DFT results

1. C54 titanium disilicide: r²SCAN formation energy -0.53 eV per atom [experimental value: formation enthalpy -160 kJ/mol, or -0.554 eV/atom (mass spectrometry)]
2. Zn<sub>3</sub>Pt<sub>8</sub> in No. 12: PET-OMAD-S (machine-learned potential) formation energy -0.28 eV per atom
3. Ni<sub>2</sub>W in No. 71: PET-OMat-S (machine-learned potential) formation energy -0.08 eV per atom
4. Zn<sub>4</sub>HgSeTe<sub>4</sub> in No. 160: HSE06 formation energy -0.56 eV per atom
5. AuAsTe in No. 12: r2SCAN+D3(BJ) (remark: doubtful: it includes the strain energy of another functional's geometry) formation energy 0.03 eV per atom
6. Sn<sub>3</sub>V<sub>2</sub>S<sub>10</sub> in No. 12, two-dimensional (2D) nanosheet, 1-layer: PET-OMat-S (machine-learned potential) (remark: doubtful: it includes the strain energy of another functional's geometry) formation energy -0.53 eV per atom
7. Pt<sub>3</sub>Pd<sub>3</sub>W<sub>2</sub> in No. 21: LDA (remark: doubtful: it includes the strain energy of another functional's geometry) formation energy -0.18 eV per atom
8. SnCuNb in No. 62: optB88-vdW (remark: doubtful: it includes the strain energy of another functional's geometry) formation energy 0.08 eV per atom
9. VNbO<sub>5</sub> in No. 31: rMS-RPBEl (remark: doubtful: it includes the strain energy of another functional's geometry) formation energy -2.28 eV per atom
10. NiAl2 in C2/m: MACE-MPA-0 (machine-learned potential) formation energy -0.29 eV per atom
11. Cs2CuMnI5Cl in Fmm2: r²SCAN formation energy -1.23 eV per atom
12. Fe5Pt2PdNi2 in P4/mmm: r²SCAN (remark: doubtful: it includes the strain energy of another functional's geometry) formation energy -0.16 eV per atom
13. Hf5MoFe4 in P4/mmm: HSE06 (remark: doubtful: it includes the strain energy of another functional's geometry) formation energy 0.12 eV per atom
14. BiMnCa<sub>2</sub>O<sub>6</sub> in No. 12: r2SCAN+rVV10 (remark: not the ground state) formation energy -2.30 eV per atom
15. Co6CuAg in Pmm2: LDA (remark: doubtful: it includes the strain energy of another functional's geometry) formation energy 0.28 eV per atom
16. Pd<sub>8</sub>SbTe<sub>2</sub> in No. 12: PET-OMat-S (machine-learned potential) formation energy -0.34 eV per atom
17. Au5In in P2/m: SevenNet-0 (machine-learned potential) formation energy -0.09 eV per atom
18. MgPd2Cu in Fm-3m: vdW-DF3-opt2 (remark: doubtful: it includes the strain energy of another functional's geometry) formation energy -0.49 eV per atom
19. Ni6Zn2C in Fm-3m: HSE06 (remark: doubtful: it includes the strain energy of another functional's geometry) formation energy -0.14 eV per atom
20. Ga<sub>2</sub>Cu<sub>3</sub>NiHf<sub>2</sub> in No. 156: HSE06 (remark: doubtful: it includes the strain energy of another functional's geometry) formation energy -0.38 eV per atom
21. CuAg<sub>5</sub> in No. 38: r2SCAN+SOC (remark: doubtful: it includes the strain energy of another functional's geometry) formation energy 0.07 eV per atom
22. Co<sub>4</sub>Hg<sub>3</sub>CuS<sub>8</sub> in No. 166: PBEsol formation energy -0.32 eV per atom
23. PtMo<sub>2</sub>Ti<sub>3</sub> in No. 123: r²SCAN formation energy -0.44 eV per atom
24. RhYMg in No. 62: optB88-vdW (remark: doubtful: it includes the strain energy of another functional's geometry) formation energy -0.59 eV per atom
25. ZrClBr<sub>2</sub> in No. 63: LDA (remark: doubtful: it includes the strain energy of another functional's geometry) formation energy -1.82 eV per atom
26. FeCa<sub>3</sub>N<sub>3</sub> in No. 63: PET-OMat-S (machine-learned potential) formation energy -0.81 eV per atom
27. Au<sub>3</sub>InSbBi in No. 11: PBEsol formation energy -0.07 eV per atom
28. Y<sub>4</sub>SeS<sub>3</sub>Te<sub>2</sub> in No. 5: LAK (remark: doubtful: it includes the strain energy of another functional's geometry) formation energy -2.08 eV per atom
29. NiAu3 in P4/mmm: r²SCAN formation energy 0.06 eV per atom
30. Ac2Cu2O2SeS in Imma: r²SCAN formation energy -2.25 eV per atom
31. Al<sub>6</sub>Co<sub>6</sub>VNb<sub>4</sub>TaLi<sub>6</sub> in No. 1: PBEsol formation energy -0.19 eV per atom
32. In2GeTe6 in C2/c: r²SCAN formation energy -0.19 eV per atom